Computed values

## FeTe$_5$ (space group Cmmm)
r2SCAN results
theoretical E$_g$: 0.00 eV

## Rh$_3$Cr (space group Pm$\bar{3}$m), +1.2% uniaxial strain along [111]
LDA results
theoretical E$_g$: 0.00 eV

## Pd$_{12}$Nb$_3$Ti (space group P$\bar{3}$m1), on the lattice of Zr3TiPd12
HSE06 results
theoretical E$_g$: 0.00 eV

## C20H10N2 (space group P-1), at 4 GPa
evGW0@r2SCAN results
theoretical E$_g$: 2.00 eV

## Mo$_7$Ti$_6$ (space group R$\bar{3}$m)
r2SCAN results
theoretical E$_g$: 0.00 eV

## Al6N2P3As (space group P3m1), at 2 GPa
B3LYP results
theoretical E$_g$: 0.75 eV

## Zr$_3$Te (space group I$\bar{4}$)
WC results
theoretical E$_g$: 0.00 eV

## C$_{26}$H$_{20}$N$_2$O$_4$Te$_4$ (space group C2/c)
rVV10 results
theoretical E$_g$: 0.65 eV

## GeBi2Te4 (space group I-4m2)
HISS results
theoretical E$_g$: 0.20 eV
lab value: GeBi2Te4 (R-3m): band gap 0.2 eV

## Cs2U2O7 (space group C2/m), +2.25% biaxial strain in the (001) plane
HSE06 results
theoretical E$_g$: 3.54 eV

## wolframite-type TaGaO$_4$, -1% biaxial strain in the (010) plane
AM05 results
theoretical E$_g$: 3.49 eV
lab value: unstrained TaGaO4 (P2/c): band gap 4.61 eV (powder, diffuse reflectance)

## ZnCa$_2$NSb (space group P2$_1$/m)
r2SCAN results
theoretical E$_g$: 0.51 eV